Within HSE06, SrPbN2 (space group I-42d) is found to have a cell volume per atom of 18.4 Å^3/atom.
Within BLYP, ordered LiMg0.5Zn0.5Sb (space group P-4m2) is found to have a cell volume per atom of 24.6 Å^3/atom.
Within LDA, K2AlH5 (space group P4/mmm) is found to have a cell volume per atom of 14.1 Å^3/atom.
Ti2RhPtGe2 (space group P-6m2) was studied in PBEsol, where its cell volume per atom equals 14.7 Å^3/atom.
Within PBEsol, Mg2ZrN2 (space group P-3m1) (uniaxially strained by -3% along [0001]) is found to have a cell volume per atom of 13.2 Å^3/atom.
Within HSE12s, V3Cr2W7 (space group Immm) (+3.6% equibiaxial strain in (100)) is found to have a cell volume per atom of 14.7 Å^3/atom.
Within PBEsol, ScCuAg2 (space group P4mm) is found to have a cell volume per atom of 16.6 Å^3/atom.
Within PET-OMAD-S (machine-learned potential), BaSnS2 (space group P21/m) is found to have a cell volume per atom of 28.4 Å^3/atom. When BaSnS2 (P21/c) is measured, the volume is 28.57 Å³/atom (diffraction).
AuCu2In (space group I-4m2) was studied in PBEsol, where its cell volume per atom equals 15.1 Å^3/atom.
Sn3S2I2 (space group C2/m) was studied in r2SCAN, where its cell volume per atom equals 34.7 Å^3/atom.
TaWNb2C4 (space group Pmm2) was studied in PET-OMat-S (machine-learned potential), where its cell volume per atom equals 11.4 Å^3/atom.
Within SOGGA, TaNb2C2 (space group Immm) is found to have a cell volume per atom of 12.7 Å^3/atom.
KRhF6 (space group R-3) was studied in LDA, where its cell volume per atom equals 12.6 Å^3/atom.
Within r²SCAN50, Cu2ZnSnS4 (space group I-42m) is found to have a cell volume per atom of 20.0 Å^3/atom. In the lab, Cu2ZnSnS4 (I-4) shows a volume of 20.02 Å³/atom (293 K, diffraction).
Within TPSS, HfIn3N4 (space group Pm-3m) (+0.8% equibiaxial strain in (110)) is found to have a cell volume per atom of 13.0 Å^3/atom.
Within PBEsol, ordered Mg0.4Cd0.6Se0.4S0.6 (space group Cm) is found to have a cell volume per atom of 25.1 Å^3/atom.